We ran HSE12 on Ca1 Os1 Pt1 Si2 [#119] and found that its DOS within ~0.2 eV of E_F is 0.216 states/eV per atom.

When Bi1 F6 N1 O2 [#65] (under 3 GPa pressure) is calculated with SevenNet-l3i5+D3(BJ) (machine-learned potential), the volume is 13.2 Å³/atom.

When Ge4 S2 Se1 Te1 [#8] (under 0.5 GPa pressure) is calculated with DFT (PBEsol), the computed minimum direct band gap is 0.158 eV.

We ran r2SCAN meta-GGA on Y3Sc2InN6 [C2/m] (+2.4% uniaxial strain along [010]) and found that its lattice constant a is 10.52 angstrom, its unit cell dimension b is 4.876 angstrom, its c-axis lattice parameter is 6.648 angstrom, its mass per unit volume is 5.704 g/cm^3, its mean nearest-neighbor separation is 2.290 angstrom and its shortest Sc–neighbor distance in the first coordination shell is 2.223 angstrom.

We ran PET-OMAD-S (machine-learned potential) on Cr1 Mg1 O6 Sr2 [#87] and found that its lowest q = 0 optical phonon frequency ν_opt (minus sign if imaginary) is 20.61 cm-1.

We ran PBEsol+D3(BJ) on ordered Mg0.5Cd0.5S [#7] and found that its computed energy gap is 1.68 eV.

When Al2 Ba1 Cu1 [#166] (in the BaPtAl2 lattice) is calculated with AM05, the computed energy gap is 0.00 eV.

We ran r2SCAN meta-GGA on ScSbSe [P4/nmm] and found that its lattice constant a is 3.852 angstrom, its c-axis lattice parameter is 9.849 angstrom, its mass per unit volume is 5.582 g/cm^3, its mean nearest-neighbor separation is 2.801 angstrom, its shortest Sb–neighbor distance in the first coordination shell is 2.963 angstrom and its first-shell Sb bond distance (max.) is 3.043 angstrom.

We ran r2SCAN meta-GGA on O8 Sn1 Zr3 [#121] and found that its ΔH_f is -3.22 eV/atom.

We ran SevenNet-0 (machine-learned potential) on Al4 N2 P1 Sb1 [#6] (remark: without LO-TO splitting) and found that its highest Γ-point phonon frequency is 543 cm-1.

We ran r2SCAN meta-GGA on Ga2 S2 Se1 [#9] (-3% equibiaxial strain in (001)) and found that its E_strained − E_unstrained is 10.39 meV/atom and its mean in-plane normal stress in the tension-positive convention is -2.636 GPa.

When Ca1 F6 Re1 [#148] is calculated with DFT-LDA, the maximum site-projected spin moment is 2.436 μB.

We ran DFT (PBEsol) on Al4 In1 P1 Sb4 [#82] and found that its volume is 28.0 Å³/atom.

We ran rSCAN on Al1 Ga4 P4 Sb1 [#44] (-1% equibiaxial strain in (001)) and found that its computed minimum direct band gap is 1.043 eV.

We ran r2SCAN meta-GGA on Co2 Mo1 Ta1 [#47] and found that its intrinsic resistivity at 300 K is 16.8 μΩ cm.

When ordered In0.5Ga0.5P [#160] is calculated with PET-OMAD-S (machine-learned potential), the directionally averaged lattice thermal conductivity κ_L at room temperature is 26.72 W m⁻¹ K⁻¹, the lattice thermal conductivity perpendicular to the c axis at room temperature is 29.18 W m⁻¹ K⁻¹, the phonon thermal conductivity along the c-axis at room temperature is 21.79 W m⁻¹ K⁻¹ and the mean κ_lat of the monoisotopic crystal at room temperature is 27.30 W m⁻¹ K⁻¹.

We ran HSE06 hybrid DFT on BaSrAgBi [F-43m] (+4.5% biaxial strain in the (111) plane, other dimensions held) (remark: without LO-TO splitting) and found that its highest Γ-point phonon frequency is 91 cm-1.

We ran vdW-DF2 on ordered Sc0.75Al0.25N [#12] (-0.75% equibiaxial strain in (001)) and found that its volume is 11.1 Å³/atom.

We ran rVV10 on Pt3 S4 Se1 Te1 [#8] and found that its transverse acoustic velocity v_T in polycrystalline form is 1.879 km s⁻¹ and its θ_D from elastic constants is 224.4 K.

When Al2 Cd1 Cl8 Zn1 [#1] is calculated with HSE06+D3(BJ) (remark: without LO-TO splitting), the highest Γ-point phonon frequency is 550 cm-1.

We ran DD-r2SCANH on ordered PbSe0.5S0.5 [#99] and found that its computed energy gap is 0.73 eV. Experimentally, PbSe0.5S0.5 (alloy, Fm-3m) has a band gap of 0.33 eV (300 K).

When B1 Ga1 P2 [#156] is calculated with revTPSS, the volume is 15.7 Å³/atom.

We ran OFR2 on Cu1 In4 Ni1 [#123] and found that its DOS within ~0.2 eV of E_F is 0.353 states/eV per atom.

When LiCuSc2Te4 [I-42m] is calculated with DFT-LDA, the θ_D from elastic constants is 125.1 K.